Relaxed structures from a DFT study of Pd on Ta's site in LiTaO3 (R3c)

They can include metastable forms and reference structures, such as a clean host or a free molecule. Learned potentials proposed many of the starting structures, and made any amorphous part.

A periodic cell (Li16O48PdTa15, charge +1, net moment 2 μB), relaxed in HSE06 with forces of up to 0.11 eV/Å left:
80
Lattice="5.1374 -8.8982 0 -5.1374 -8.8982 0 -5.1374 -2.9661 -9.201" pbc="T T T"
Li -2.6 -16.311 -9.176
Li -5.121 -11.874 -9.167
Li -0.012 -11.854 -9.189
Li -2.566 -7.415 -9.183
Ta -5.156 -14.826 -8.493
Ta -7.718 -10.399 -8.467
Ta -2.565 -10.401 -8.477
Ta -5.124 -5.914 -8.47
O -4.241 -19.481 -7.5
O -4.099 -16.094 -7.517
O -6.765 -15.069 -7.509
O -1.596 -14.996 -7.47
O -4.532 -13.284 -7.539
O -6.708 -11.674 -7.498
O -1.557 -11.73 -7.519
O -4.198 -10.606 -7.51
O -1.909 -8.887 -7.506
O -7.09 -8.841 -7.517
O -4.121 -7.237 -7.511
O -4.436 -4.378 -7.528
Li -5.093 -17.732 -6.97
Li -2.645 -13.337 -6.977
Li -5.137 -8.915 -6.875
Li -2.56 -4.443 -6.843
Pd 0.036 -11.901 -6.317
Ta -2.545 -16.318 -6.189
Ta -5.13 -11.867 -6.179
Ta -2.581 -7.453 -6.19
O -3.594 -17.602 -5.223
O -3.131 -14.741 -5.219
O -6.12 -13.177 -5.21
O -0.811 -13.234 -5.193
O -3.467 -12.108 -5.235
O -0.685 -10.502 -5.171
O -5.755 -10.341 -5.216
O -3.582 -8.741 -5.216
O -0.917 -7.732 -5.236
O -6.062 -7.643 -5.215
O -3.142 -5.929 -5.196
O -3.459 -3.196 -5.236
Li -2.638 -10.41 -4.567
Li 2.533 -10.397 -4.623
Li -5.045 -6.036 -4.55
Li -0.039 -5.933 -4.609
Ta -5.154 -8.913 -3.872
Ta -2.596 -4.415 -3.915
Ta -2.656 -13.35 -3.827
Ta 0.048 -8.816 -3.824
O -1.911 -11.8 -2.972
O -1.648 -18.009 -2.917
O -1.587 -14.63 -2.909
O 0.914 -13.572 -2.939
O -4.228 -13.512 -2.865
O -4.125 -10.211 -2.915
O 0.995 -10.202 -2.928
O -1.613 -9.103 -2.928
O -4.523 -7.365 -2.927
O 0.666 -7.325 -2.902
O -1.552 -5.729 -2.894
O -1.942 -2.907 -2.923
Li 0.006 -11.871 -2.29
Li -2.589 -7.396 -2.309
Li -0.034 -2.924 -2.26
Li 2.594 -7.409 -2.241
Ta -0.006 -14.828 -1.583
Ta -2.56 -10.37 -1.588
Ta 2.573 -10.397 -1.583
Ta -0.053 -5.909 -1.524
O -1.03 -16.131 -0.638
O -0.63 -13.292 -0.624
O -3.564 -11.673 -0.61
O 1.56 -11.688 -0.622
O -0.933 -10.59 -0.621
O 1.949 -8.855 -0.615
O -3.184 -8.841 -0.63
O -1.021 -7.242 -0.591
O -3.532 -6.153 -0.586
O 1.6 -6.14 -0.578
O -0.653 -4.384 -0.572
O -0.928 -1.699 -0.617

A periodic cell (Li16O48PdTa15, net moment 1 μB), relaxed in HSE06 with forces of up to 0.19 eV/Å left:
80
Lattice="5.1374 -8.8982 0 -5.1374 -8.8982 0 -5.1374 -2.9661 -9.201" pbc="T T T"
Li -5.121 -11.879 -9.18
Li -7.7 -7.42 -9.19
Li -2.581 -7.432 -9.178
Li -0.011 -11.876 -9.139
Ta -5.15 -14.845 -8.483
Ta -7.722 -10.393 -8.467
Ta -2.561 -10.386 -8.478
Ta -5.124 -5.931 -8.481
O -4.222 -19.483 -7.492
O -4.123 -16.121 -7.497
O -6.774 -15.043 -7.517
O -1.614 -15.009 -7.501
O -4.525 -13.294 -7.535
O -6.705 -11.674 -7.497
O -1.559 -11.691 -7.496
O -4.202 -10.604 -7.514
O -7.08 -8.842 -7.525
O -1.939 -8.848 -7.534
O -4.127 -7.243 -7.511
O -4.474 -4.399 -7.517
Li -2.609 -13.326 -6.968
Li -5.127 -8.904 -6.88
Li -2.594 -4.428 -6.852
Li -0.022 -8.931 -6.843
Pd 0.039 -11.86 -6.291
Ta -2.545 -16.313 -6.185
Ta -5.125 -11.876 -6.179
Ta -2.568 -7.423 -6.18
O -3.546 -17.579 -5.19
O -3.111 -14.726 -5.232
O -6.116 -13.175 -5.205
O -0.82 -13.162 -5.162
O -3.458 -12.099 -5.236
O -5.747 -10.341 -5.221
O -0.596 -10.329 -5.209
O -3.565 -8.73 -5.211
O -6.05 -7.639 -5.221
O -0.931 -7.64 -5.228
O -3.181 -5.895 -5.214
O -3.454 -3.157 -5.227
Li -2.512 -10.412 -4.644
Li 2.549 -10.383 -4.612
Li -5.069 -6 -4.571
Li -0.017 -5.969 -4.569
Ta -5.139 -8.917 -3.874
Ta -0.018 -8.95 -3.914
Ta -2.602 -4.405 -3.917
Ta -2.651 -13.345 -3.828
O -1.632 -18.009 -2.914
O -1.585 -14.636 -2.917
O 0.905 -13.56 -2.939
O -4.24 -13.529 -2.892
O -1.925 -11.822 -2.934
O -4.138 -10.217 -2.903
O 1.01 -10.188 -2.889
O -1.649 -9.116 -2.917
O -4.511 -7.367 -2.924
O 0.596 -7.349 -2.933
O -1.585 -5.724 -2.895
O -1.94 -2.909 -2.918
Li 0.005 -11.861 -2.297
Li -2.578 -7.407 -2.31
Li 2.53 -7.425 -2.29
Li -0.037 -2.956 -2.24
Ta -0.009 -14.834 -1.589
Ta -2.567 -10.375 -1.585
Ta 2.574 -10.394 -1.578
Ta -0.047 -5.976 -1.575
O -1.013 -16.135 -0.626
O -0.629 -13.302 -0.619
O -3.563 -11.685 -0.608
O 1.567 -11.694 -0.61
O -0.934 -10.597 -0.618
O -3.196 -8.853 -0.608
O 1.957 -8.863 -0.6
O -1.029 -7.264 -0.597
O -3.525 -6.155 -0.594
O 1.607 -6.166 -0.615
O -0.622 -4.413 -0.601
O -0.923 -1.706 -0.616

A periodic cell (Li16O48PdTa15, charge -1), relaxed in HSE06 with forces of up to 0.43 eV/Å left:
80
Lattice="5.1374 -8.8982 0 -5.1374 -8.8982 0 -5.1374 -2.9661 -9.201" pbc="T T T"
Li 0.011 -11.861 -9.158
Li -5.127 -11.835 -9.155
Li -7.684 -7.432 -9.157
Li -2.594 -7.423 -9.158
Ta -5.141 -14.829 -8.488
Ta -7.729 -10.39 -8.482
Ta -2.55 -10.399 -8.476
Ta -5.136 -5.903 -8.474
O -4.211 -19.49 -7.491
O -4.135 -16.129 -7.485
O -6.769 -15.044 -7.489
O -1.62 -15.032 -7.497
O -4.51 -13.303 -7.492
O -6.715 -11.675 -7.494
O -1.566 -11.696 -7.481
O -4.206 -10.605 -7.517
O -1.939 -8.868 -7.503
O -7.081 -8.841 -7.519
O -4.127 -7.238 -7.513
O -4.495 -4.397 -7.484
Li -2.542 -13.336 -6.867
Li -5.137 -8.897 -6.866
Li -0.009 -8.923 -6.855
Li -2.594 -4.417 -6.863
Pd -0.001 -11.854 -6.262
Ta -2.568 -16.318 -6.184
Ta -5.136 -11.863 -6.181
Ta -2.573 -7.415 -6.185
O -3.567 -17.614 -5.206
O -3.189 -14.777 -5.214
O -6.151 -13.167 -5.212
O -3.512 -12.071 -5.202
O -5.763 -10.331 -5.215
O -3.576 -8.72 -5.211
O -6.074 -7.628 -5.205
O -0.935 -7.642 -5.211
O -3.195 -5.897 -5.207
O -0.959 -13.135 -5.112
O -0.628 -10.385 -5.117
O -3.545 -3.157 -5.119
Li -2.577 -19.268 -4.612
Li -2.563 -10.396 -4.645
Li -5.124 -5.922 -4.62
Li 0.002 -5.932 -4.569
Ta -2.544 -13.348 -3.908
Ta -5.138 -8.896 -3.851
Ta -0.013 -8.917 -3.899
Ta -2.586 -4.428 -3.903
Li -0.008 -11.864 -3.499
O -1.633 -18.019 -2.903
O -1.575 -14.654 -2.888
O -4.193 -13.556 -2.91
O 0.933 -13.576 -2.904
O -1.955 -11.812 -2.9
O -4.132 -10.195 -2.892
O 1.017 -10.197 -2.9
O -1.63 -9.1 -2.889
O -4.514 -7.369 -2.901
O 0.632 -7.375 -2.915
O -1.567 -5.748 -2.909
O -1.929 -2.927 -2.894
Li -2.578 -7.405 -2.27
Li 2.572 -7.426 -2.267
Li 0.007 -2.959 -2.267
Ta -0.014 -14.79 -1.572
Ta -2.526 -10.391 -1.576
Ta 2.54 -10.417 -1.573
Ta 0.001 -5.929 -1.594
O -1.01 -16.137 -0.613
O -3.562 -11.668 -0.588
O 1.95 -8.868 -0.597
O -3.192 -8.843 -0.615
O -1.009 -7.224 -0.598
O 1.628 -6.157 -0.596
O -3.521 -6.138 -0.589
O -0.614 -4.4 -0.604
O -0.933 -1.701 -0.607
O -0.657 -13.332 -0.542
O 1.602 -11.696 -0.539
O -0.948 -10.554 -0.534

A periodic cell (Li16O48PdTa15, charge -2, net moment 1 μB), relaxed in HSE06 with forces of up to 0.15 eV/Å left:
80
Lattice="5.1374 -8.8982 0 -5.1374 -8.8982 0 -5.1374 -2.9661 -9.201" pbc="T T T"
Li -5.135 -11.83 -9.165
Li -7.667 -7.432 -9.166
Li -2.596 -7.436 -9.165
Li 0.008 -11.898 -9.097
Ta -5.139 -14.831 -8.484
Ta -7.735 -10.393 -8.479
Ta -2.544 -10.404 -8.473
Ta -5.12 -5.936 -8.494
O -4.376 -4.493 -7.631
O -4.199 -19.473 -7.503
O -4.138 -16.134 -7.485
O -6.768 -15.049 -7.493
O -1.613 -15.041 -7.492
O -4.505 -13.308 -7.488
O -6.707 -11.675 -7.496
O -1.584 -11.719 -7.522
O -4.206 -10.603 -7.516
O -1.926 -8.878 -7.488
O -7.08 -8.844 -7.516
O -4.117 -7.284 -7.529
Li -2.515 -13.34 -6.859
Li -5.137 -8.903 -6.882
Li -2.599 -4.42 -6.867
Li -0.007 -8.954 -6.817
Pd 0 -11.874 -6.279
Ta -2.57 -16.314 -6.185
Ta -5.135 -11.864 -6.181
Ta -2.57 -7.408 -6.179
O -3.573 -17.602 -5.202
O -3.192 -14.775 -5.217
O -6.145 -13.168 -5.214
O -3.514 -12.066 -5.202
O -5.766 -10.332 -5.213
O -3.576 -8.713 -5.204
O -6.074 -7.627 -5.202
O -0.94 -7.582 -5.193
O -3.211 -5.889 -5.218
O -0.981 -13.157 -5.101
O -3.526 -3.159 -5.097
O -0.713 -10.253 -5.044
Li -2.587 -10.382 -4.601
Li 2.54 -10.366 -4.612
Li -5.128 -5.911 -4.622
Li 0.007 -5.916 -4.532
Ta -2.531 -13.345 -3.906
Ta -5.143 -8.891 -3.854
Ta -0.044 -8.916 -3.889
Ta -2.594 -4.413 -3.905
Li -0.006 -11.839 -3.554
O -1.631 -18.013 -2.9
O -1.583 -14.656 -2.869
O 0.926 -13.576 -2.903
O -4.197 -13.548 -2.923
O -1.943 -11.791 -2.919
O -4.125 -10.188 -2.906
O 1.019 -10.192 -2.901
O -4.514 -7.366 -2.903
O 0.648 -7.33 -2.91
O -1.57 -5.749 -2.919
O -1.923 -2.927 -2.886
O -1.631 -9.051 -2.811
Li 2.551 -7.421 -2.252
Li 0.019 -2.973 -2.253
Li -2.575 -7.385 -2.245
Ta -0.016 -14.795 -1.572
Ta -2.53 -10.389 -1.572
Ta 2.54 -10.415 -1.574
Ta 0.006 -5.942 -1.607
O -3.561 -11.723 -0.662
O -0.999 -16.141 -0.607
O -3.205 -8.857 -0.598
O 1.939 -8.865 -0.608
O -1.01 -7.226 -0.599
O 1.636 -6.158 -0.599
O -3.513 -6.138 -0.602
O -0.631 -4.414 -0.638
O -0.941 -1.71 -0.617
O -0.654 -13.336 -0.536
O 1.598 -11.697 -0.538
O -0.954 -10.563 -0.523

A periodic cell (Li16O48PdTa15, charge -3, net moment 2 μB), relaxed in HSE06:
80
Lattice="5.1374 -8.8982 0 -5.1374 -8.8982 0 -5.1374 -2.9661 -9.201" pbc="T T T"
Li -5.144 -11.813 -9.178
Li -7.658 -7.427 -9.175
Li -2.603 -7.444 -9.174
Li -0.001 -11.861 -9.031
Ta -5.14 -14.83 -8.485
Ta -7.722 -10.371 -8.487
Ta -2.572 -10.396 -8.482
Ta -5.121 -5.919 -8.486
O -4.207 -19.344 -7.632
O -1.691 -11.762 -7.63
O -4.376 -4.478 -7.63
O -4.136 -16.128 -7.486
O -6.767 -15.043 -7.487
O -1.614 -15.033 -7.48
O -4.509 -13.303 -7.492
O -6.722 -11.671 -7.477
O -4.239 -10.589 -7.523
O -1.937 -8.875 -7.485
O -7.055 -8.823 -7.525
O -4.119 -7.272 -7.522
Li -5.138 -8.897 -6.896
Li -2.494 -13.326 -6.831
Li -0.021 -8.969 -6.826
Li -2.623 -4.389 -6.818
Pd 0.001 -11.862 -6.295
Ta -2.576 -16.31 -6.181
Ta -5.135 -11.873 -6.178
Ta -2.566 -7.406 -6.178
O -3.566 -17.62 -5.211
O -3.232 -14.803 -5.203
O -6.11 -13.189 -5.2
O -3.508 -12.067 -5.208
O -5.76 -10.335 -5.204
O -3.574 -8.715 -5.2
O -6.078 -7.629 -5.196
O -0.936 -7.596 -5.198
O -3.2 -5.892 -5.213
O -1.032 -13.275 -5.049
O -0.706 -10.269 -5.042
O -3.395 -3.151 -5.049
Li -2.577 -19.258 -4.599
Li -2.578 -10.397 -4.602
Li -5.112 -5.925 -4.601
Li -0.001 -5.929 -4.498
Ta -2.521 -13.361 -3.897
Ta -5.14 -8.896 -3.859
Ta -0.034 -8.93 -3.896
Ta -2.581 -4.395 -3.89
Li -0.001 -11.859 -3.624
O -1.631 -18.022 -2.905
O -4.236 -13.553 -2.922
O 0.914 -13.575 -2.921
O -1.947 -11.794 -2.919
O -4.125 -10.189 -2.902
O 1.031 -10.214 -2.917
O -4.52 -7.365 -2.909
O 0.654 -7.35 -2.919
O -1.556 -5.789 -2.922
O -1.613 -14.67 -2.815
O -1.625 -9.062 -2.816
O -1.892 -2.952 -2.818
Li -2.558 -7.373 -2.234
Li 2.531 -7.421 -2.228
Li 0.032 -2.987 -2.23
Ta -0.014 -14.795 -1.565
Ta -2.529 -10.386 -1.569
Ta 2.543 -10.41 -1.565
Ta 0 -5.927 -1.628
O -3.563 -11.723 -0.66
O 1.903 -8.843 -0.662
O -3.475 -6.113 -0.659
O -0.997 -16.133 -0.606
O -3.199 -8.859 -0.606
O -1.003 -7.235 -0.625
O 1.631 -6.146 -0.623
O -0.63 -4.409 -0.624
O -0.941 -1.692 -0.601
O -0.648 -13.331 -0.529
O 1.601 -11.688 -0.526
O -0.953 -10.561 -0.523

A periodic cell (Li16O48PdTa15, charge -4, net moment 1 μB), relaxed in HSE06 with forces of up to 0.17 eV/Å left:
80
Lattice="5.1374 -8.8982 0 -5.1374 -8.8982 0 -5.1374 -2.9661 -9.201" pbc="T T T"
Li -5.149 -11.803 -9.188
Li -2.608 -7.452 -9.183
Li -7.649 -7.431 -9.181
Li 0.014 -11.896 -8.955
Ta -5.141 -14.828 -8.48
Ta -7.727 -10.37 -8.487
Ta -2.565 -10.402 -8.479
Ta -5.101 -5.948 -8.512
O -4.252 -4.557 -7.77
O -4.203 -19.313 -7.655
O -1.704 -11.782 -7.666
O -4.139 -16.135 -7.485
O -6.765 -15.042 -7.487
O -1.608 -15.037 -7.467
O -4.5 -13.309 -7.485
O -6.713 -11.67 -7.472
O -4.235 -10.592 -7.518
O -1.932 -8.876 -7.477
O -7.051 -8.822 -7.521
O -4.112 -7.304 -7.531
Li -5.134 -8.9 -6.906
Li -2.436 -13.324 -6.806
Li -0.037 -9.019 -6.785
Li -2.65 -4.356 -6.796
Pd 0.005 -11.877 -6.275
Ta -2.581 -16.297 -6.187
Ta -5.138 -11.882 -6.179
Ta -2.554 -7.401 -6.173
O -3.574 -17.621 -5.213
O -3.245 -14.81 -5.198
O -6.099 -13.194 -5.197
O -3.51 -12.068 -5.202
O -5.756 -10.337 -5.2
O -3.583 -8.7 -5.195
O -6.085 -7.632 -5.19
O -0.935 -7.538 -5.188
O -3.213 -5.888 -5.218
O -1.06 -13.333 -5.043
O -0.84 -10.123 -5.004
O -3.347 -3.153 -5.046
Li -2.583 -19.252 -4.606
Li -2.637 -10.384 -4.582
Li -5.112 -5.932 -4.607
Li 0.005 -5.916 -4.472
Ta -2.519 -13.355 -3.892
Ta -5.147 -8.888 -3.86
Ta -0.034 -8.92 -3.892
Ta -2.586 -4.396 -3.885
Li -0.009 -11.846 -3.7
O -1.633 -18.021 -2.904
O -4.25 -13.552 -2.93
O 0.9 -13.569 -2.927
O -1.93 -11.78 -2.936
O -4.114 -10.179 -2.915
O 1.032 -10.232 -2.937
O -4.523 -7.361 -2.908
O 0.664 -7.32 -2.914
O -1.558 -5.796 -2.923
O -1.623 -14.667 -2.791
O -1.889 -2.958 -2.806
O -1.606 -9.034 -2.745
Li -2.548 -7.363 -2.213
Li 2.518 -7.414 -2.213
Li 0.044 -2.996 -2.228
Ta -0.019 -14.796 -1.564
Ta -2.523 -10.378 -1.571
Ta 2.54 -10.414 -1.567
Ta 0.005 -5.935 -1.637
O -3.556 -11.766 -0.729
O 1.891 -8.846 -0.675
O -3.471 -6.105 -0.673
O -0.992 -16.135 -0.604
O -3.205 -8.862 -0.601
O -1.001 -7.23 -0.623
O 1.633 -6.147 -0.624
O -0.645 -4.416 -0.646
O -0.949 -1.696 -0.608
O -0.647 -13.333 -0.522
O 1.598 -11.692 -0.524
O -0.953 -10.566 -0.509

A periodic cell (Li16O48PdTa15, charge -5), relaxed in HSE06 with forces of up to 0.10 eV/Å left:
80
Lattice="5.1374 -8.8982 0 -5.1374 -8.8982 0 -5.1374 -2.9661 -9.201" pbc="T T T"
Li -0.003 -11.857 -8.784
Ta -5.142 -14.833 -8.499
Ta -7.717 -10.36 -8.491
Ta -2.588 -10.399 -8.487
Ta -5.11 -5.922 -8.487
O -4.211 -19.28 -7.728
O -1.738 -11.799 -7.739
O -4.342 -4.492 -7.704
O -4.126 -16.124 -7.507
O -6.763 -15.069 -7.515
O -1.618 -15.03 -7.462
O -4.529 -13.299 -7.516
O -6.728 -11.673 -7.453
O -4.249 -10.586 -7.528
O -1.936 -8.877 -7.467
O -7.045 -8.818 -7.529
O -4.122 -7.278 -7.52
Li -5.141 -8.903 -6.942
Li -0.084 -9.174 -6.76
Li -2.243 -13.267 -6.739
Li -2.813 -4.202 -6.719
Ta -2.603 -16.285 -6.188
Ta -5.142 -11.92 -6.183
Ta -2.53 -7.395 -6.18
Pd -0.015 -11.816 -6.108
O -3.581 -17.629 -5.229
O -3.295 -14.844 -5.175
O -6.032 -13.232 -5.166
O -3.492 -12.081 -5.224
O -5.735 -10.346 -5.209
O -3.574 -8.691 -5.202
O -6.095 -7.644 -5.202
O -0.934 -7.52 -5.174
O -3.194 -5.873 -5.232
O -1.109 -13.464 -5.053
O -3.175 -3.136 -5.059
O -0.858 -10.099 -5.031
Li -2.579 -19.229 -4.644
Li -2.63 -10.424 -4.622
Li -5.074 -5.941 -4.627
Li 0.003 -5.94 -4.461
Ta -2.525 -13.368 -3.891
Ta -5.143 -8.897 -3.89
Ta -0.029 -8.924 -3.892
Ta -2.571 -4.401 -3.877
Li -0.012 -11.86 -3.668
O 0.883 -13.567 -2.966
O -1.929 -11.775 -2.956
O 1.039 -10.252 -2.959
O -1.627 -18.046 -2.929
O -4.269 -13.541 -2.913
O -4.102 -10.174 -2.928
O -4.541 -7.357 -2.935
O 0.674 -7.326 -2.915
O -1.551 -5.826 -2.914
O -1.654 -14.665 -2.75
O -1.873 -2.994 -2.75
O -1.59 -9.024 -2.737
Li -2.535 -7.361 -2.205
Li 2.499 -7.419 -2.202
Li 0.042 -3.012 -2.204
Ta -0.02 -14.81 -1.574
Ta -2.528 -10.369 -1.579
Ta 2.555 -10.413 -1.573
Ta 0.001 -5.924 -1.637
O -3.56 -11.738 -0.702
O 1.879 -8.83 -0.725
O -3.448 -6.098 -0.722
O -0.989 -16.126 -0.609
O -3.194 -8.867 -0.606
O -0.985 -7.243 -0.624
O 1.635 -6.129 -0.627
O -0.641 -4.415 -0.621
O -0.95 -1.692 -0.606
O -0.635 -13.33 -0.543
O 1.596 -11.682 -0.533
O -0.95 -10.575 -0.533
Li -0.008 -8.847 -0.013
Li -2.511 -4.466 0
Li 2.529 -4.481 -0.003

A periodic cell (Li16O48PdTa15, net moment 1 μB), relaxed in HSE06:
80
Lattice="5.1374 -8.8982 0 -5.1374 -8.8982 0 -5.1374 -2.9661 -9.201" pbc="T T T"
Li -0.014 -11.872 -9.173
Li -7.698 -7.424 -9.165
Li -2.593 -7.427 -9.158
Li -5.118 -11.87 -9.15
Ta -5.158 -14.841 -8.503
Ta -7.739 -10.398 -8.464
Ta -2.552 -10.389 -8.474
Ta -5.124 -5.909 -8.476
O -4.231 -19.478 -7.473
O -4.126 -16.104 -7.477
O -6.773 -15.047 -7.498
O -1.608 -15.008 -7.49
O -4.535 -13.29 -7.515
O -6.723 -11.668 -7.474
O -1.558 -11.7 -7.492
O -4.201 -10.605 -7.508
O -1.931 -8.863 -7.508
O -7.093 -8.837 -7.522
O -4.124 -7.241 -7.513
O -4.47 -4.391 -7.505
Li -2.631 -13.341 -7.045
Li -5.134 -8.902 -6.867
Li -0.011 -8.903 -6.853
Li -2.583 -4.439 -6.86
Pd 0.029 -11.863 -6.278
Ta -2.547 -16.315 -6.19
Ta -5.13 -11.865 -6.184
Ta -2.58 -7.423 -6.186
O -3.561 -17.58 -5.196
O -3.12 -14.727 -5.219
O -6.131 -13.172 -5.196
O -0.831 -13.178 -5.155
O -3.475 -12.091 -5.219
O -5.752 -10.339 -5.211
O -3.566 -8.727 -5.206
O -6.06 -7.644 -5.216
O -0.929 -7.646 -5.221
O -3.179 -5.894 -5.213
O -0.6 -10.395 -5.111
O -3.509 -3.14 -5.146
Li -2.577 -19.256 -4.606
Li -2.541 -10.405 -4.64
Li -5.067 -6.026 -4.569
Li -0.024 -5.964 -4.594
Ta -5.14 -8.915 -3.855
Ta -0.014 -8.903 -3.903
Ta -2.578 -4.429 -3.907
Ta -2.684 -13.346 -3.824
Li 0.034 -11.786 -3.278
O 0.895 -13.56 -2.951
O -1.628 -18.018 -2.899
O -1.597 -14.621 -2.905
O -4.257 -13.523 -2.877
O -1.931 -11.816 -2.945
O -4.126 -10.204 -2.893
O 1.026 -10.163 -2.887
O -1.631 -9.1 -2.895
O -4.527 -7.359 -2.917
O 0.614 -7.339 -2.921
O -1.593 -5.743 -2.883
O -1.946 -2.924 -2.896
Li -2.606 -7.418 -2.287
Li 2.56 -7.427 -2.274
Li -0.036 -2.924 -2.22
Ta -0.019 -14.795 -1.583
Ta -2.532 -10.382 -1.578
Ta 2.544 -10.411 -1.565
Ta -0.043 -5.968 -1.546
O -1.023 -16.127 -0.631
O -0.655 -13.328 -0.555
O -3.56 -11.68 -0.605
O -0.949 -10.561 -0.557
O 1.956 -8.869 -0.582
O -3.195 -8.849 -0.609
O -1.022 -7.256 -0.574
O -3.532 -6.15 -0.593
O 1.609 -6.161 -0.595
O -0.624 -4.409 -0.586
O -0.922 -1.707 -0.614
O 1.601 -11.691 -0.542

A periodic cell (Li16O48PdTa15, charge +3, net moment 4 μB), relaxed in HSE06 with forces of up to 0.22 eV/Å left:
80
Lattice="5.1374 -8.8982 0 -5.1374 -8.8982 0 -5.1374 -2.9661 -9.201" pbc="T T T"
Li -5.13 -11.87 -9.169
Li -7.66 -7.477 -9.178
Ta -4.982 -14.823 -8.633
Ta -7.742 -10.391 -8.465
Ta -2.557 -10.404 -8.455
Ta -5.119 -5.884 -8.483
O -4.289 -19.452 -7.525
O -4.093 -16.082 -7.517
O -6.748 -14.992 -7.461
O -1.567 -15.003 -7.467
O -4.586 -13.318 -7.529
O -1.568 -11.768 -7.511
O -6.777 -11.675 -7.451
O -4.21 -10.637 -7.507
O -1.921 -8.887 -7.471
O -7.098 -8.834 -7.524
O -4.02 -7.178 -7.523
O -4.44 -4.343 -7.525
Li -5.092 -17.693 -6.997
Li -7.706 -13.364 -6.925
Li -2.671 -13.354 -6.936
Li -5.163 -8.928 -6.902
Pd -0.007 -11.858 -6.348
Ta -2.53 -16.324 -6.179
Ta -5.17 -11.849 -6.174
Ta -2.613 -7.498 -6.123
O -3.598 -17.588 -5.22
O -3.121 -14.739 -5.225
O -6.226 -13.173 -5.227
O -0.845 -13.195 -5.196
O -3.534 -12.132 -5.218
O -0.746 -10.459 -5.208
O -5.773 -10.337 -5.199
O -3.583 -8.779 -5.189
O -0.915 -7.677 -5.227
O -6.042 -7.649 -5.219
O -3.163 -5.912 -5.191
O -3.564 -3.033 -5.206
Li -5.124 -14.826 -4.662
Li -2.558 -19.189 -4.587
Li -2.667 -10.463 -4.538
Li -5.073 -5.997 -4.546
Ta -5.134 -8.903 -3.863
Ta -2.677 -13.36 -3.826
Ta 0.048 -8.802 -3.823
Ta -2.52 -4.541 -3.812
O 0.907 -13.55 -2.959
O -1.934 -11.798 -2.991
O 1.013 -10.219 -2.968
O -1.657 -18.003 -2.919
O -1.586 -14.619 -2.899
O -4.253 -13.55 -2.866
O -4.126 -10.199 -2.903
O -1.603 -9.104 -2.927
O -4.529 -7.358 -2.913
O 0.671 -7.339 -2.866
O -1.945 -2.943 -2.937
O -1.568 -5.802 -2.843
Li -0.023 -11.864 -2.394
Li -0.013 -2.939 -2.286
Li -2.53 -16.287 -2.249
Li -2.606 -7.461 -2.244
Ta -0.02 -14.83 -1.579
Ta -2.544 -10.372 -1.59
Ta 2.616 -10.349 -1.635
Ta -0.007 -5.943 -1.477
O -1.031 -16.129 -0.624
O -0.664 -13.296 -0.585
O -3.535 -11.668 -0.599
O 1.63 -11.735 -0.647
O -0.894 -10.602 -0.65
O 1.962 -8.891 -0.591
O -3.166 -8.836 -0.635
O 1.635 -6.169 -0.56
O -3.532 -6.144 -0.594
O -0.908 -1.713 -0.645
O -1.005 -7.245 -0.545
O -0.606 -4.404 -0.547
Li 2.53 -4.491 -0.079
Li -5.123 -8.879 -0.036

A periodic cell (Li16O48PdTa15, charge +3), relaxed in HSE06 with forces of up to 0.26 eV/Å left:
80
Lattice="5.1374 -8.8982 0 -5.1374 -8.8982 0 -5.1374 -2.9661 -9.201" pbc="T T T"
Li -7.673 -16.269 -9.146
Li -2.699 -16.346 -9.137
Li -5.074 -11.939 -9.141
Ta -5.248 -6.156 -8.644
Ta -5.147 -14.823 -8.475
Ta -7.659 -10.391 -8.491
Ta -2.543 -10.361 -8.464
O -1.68 -15.087 -7.569
O -4.248 -19.3 -7.506
O -4.131 -16.103 -7.495
O -6.777 -15.057 -7.513
O -4.531 -13.279 -7.517
O -1.463 -11.607 -7.493
O -4.186 -10.611 -7.502
O -7.096 -8.865 -7.507
O -1.939 -8.83 -7.509
O -4.153 -7.221 -7.503
O -6.747 -11.689 -7.446
Li -2.533 -13.336 -6.971
O -4.685 -4.576 -7.038
Li -5.165 -17.652 -6.912
Li -7.508 -13.425 -6.766
Li -5.144 -8.914 -6.817
Pd 0.125 -11.643 -6.277
Ta -2.555 -16.291 -6.175
Ta -5.1 -11.842 -6.183
Ta -2.593 -7.419 -6.179
O -0.406 -13.497 -5.97
O -3.6 -17.582 -5.211
O -3.111 -14.714 -5.202
O -6.17 -13.126 -5.199
O -3.435 -12.127 -5.217
O -5.723 -10.326 -5.21
O -0.684 -10.339 -5.175
O -3.58 -8.708 -5.201
O -6.074 -7.639 -5.211
O -0.941 -7.648 -5.206
O -3.124 -5.846 -5.209
O -3.561 -2.948 -5.127
Li -5.188 -14.855 -4.756
Li -2.522 -19.158 -4.557
Li -2.607 -10.408 -4.568
Li -5.037 -6.041 -4.498
Ta -5.134 -8.897 -3.869
Ta -0.008 -8.892 -3.889
Ta -2.765 -13.349 -3.753
Ta -2.526 -4.489 -3.815
O -1.548 -14.583 -2.984
O 0.92 -13.538 -2.955
O -1.625 -18.028 -2.896
O -1.965 -11.826 -2.931
O -4.121 -10.191 -2.892
O 1.011 -10.197 -2.921
O -1.625 -9.113 -2.891
O 0.672 -7.352 -2.911
O -4.524 -7.342 -2.929
O -1.576 -5.79 -2.873
O -1.928 -2.928 -2.893
O -4.312 -13.508 -2.811
Li -5.184 -11.76 -2.374
Li -2.471 -16.334 -2.317
Li -0.03 -11.852 -2.286
Li -2.644 -7.435 -2.326
Ta 0.006 -14.792 -1.587
Ta -2.567 -10.369 -1.556
Ta 2.553 -10.398 -1.565
Ta 0.016 -6.087 -1.57
O -1.049 -16.096 -0.67
O -0.628 -13.28 -0.624
O 1.547 -11.689 -0.613
O -0.941 -10.591 -0.61
O -3.244 -8.874 -0.557
O 1.979 -8.862 -0.581
O -0.988 -7.327 -0.574
O -3.508 -6.175 -0.623
O 1.611 -6.121 -0.577
O -0.728 -4.512 -0.599
O -0.925 -1.718 -0.574
O -3.612 -11.654 -0.541
Li -5.217 -8.854 -0.291
